Calculated properties

Crystal  Space group  System  experimental value  Theory  Remark  Result
WRuIr₂O₈  #47  neutral Ru-on-Ir antisite (site 1 of 2), 24-atom supercell  -  DFT-PBE  -  density of states within about 0.4 eV of the Fermi level 0.499 states/eV per atom
HgCdSTe  R3m  (11-20) surface, 8.9 Å film  -  PBE+D4  doubtful: it includes the strain energy of another functional's geometry  surface energy 0.29 J/m2
LaMnSi  P4/nmm  (100) surface, 8.0 Å film  -  DFT-PBEsol  -  density of states within about 0.2 eV of the Fermi level 0.972 states/eV per atom; spin polarisation near the Fermi level 1.09 %; largest spin moment on one atom 1.305 μB
Cd₂Hg₂Mg₃ZnSe₈  #8  -  -  PET-MAD-S 1.6 (machine-learned potential)  -  formation energy -0.90 eV/atom
TaMnSi4  C2/m  (100) surface, 7.8 Å film  -  DFT-PBE  -  work function 4.54 eV
Ti₂MnCo  #225  W replacing Ti, substituted fraction x = 1/16  -  DFT-PBE  doubtful  net spin moment of the cell 2.252 μB
AlInGa₄P₄As₂(010) surface  #8  5.9 Å thick film  -  DFT-PBE  -  ionization potential 5.18 eV
beta-GaS  P63/mmc  sheet, 4 layers  -  MACE-MPA-0+D3(BJ) (machine-learned potential)  -  cleavage energy 0.33 J/m2
Janus SnSSe  #156  two-dimensional crystal, thickness of 2 layers  -  PBE0@PBE  doubtful  ionization potential 7.26 eV
FeNiB(110) surface  #69  3.6 Å thick film  -  DFT (r2SCAN)  -  magnetic moment 0.90 μB/atom
boron trioxide  #167  -  B2O3 (α, hexagonal, P3121): band gap = 9.0 eV  DFT (LDA)  -  theoretical band gap 4.34 eV
2H-GaCuO2  P63/mmc  (10-10) surface, 13.1 Å film  bulk GaCuO2 (Pna21): band gap = 1.47 eV (powder, diffuse reflectance absorption edge)  r2SCAN+D3(BJ)-ATM  -  theoretical band gap 1.00 eV
TiPdSi₂(100) surface  #31  7.8 Å thick film  -  DFT-PBE  -  density of states within about 0.2 eV of the Fermi level 0.565 states/eV per atom
Si₃C  #166  -  -  SCAN  -  density of states within about 0.4 eV of the Fermi level 0.136 states/eV per atom
MgZn₂O₃(010) surface  #44  9.7 Å thick film  -  MACE-MPA-0 (machine-learned potential)  -  surface energy 0.94 J/m2
InAlSb2  R3m  (11-20) surface, 9.1 Å film  -  HSE06@PBE  -  theoretical band gap 1.35 eV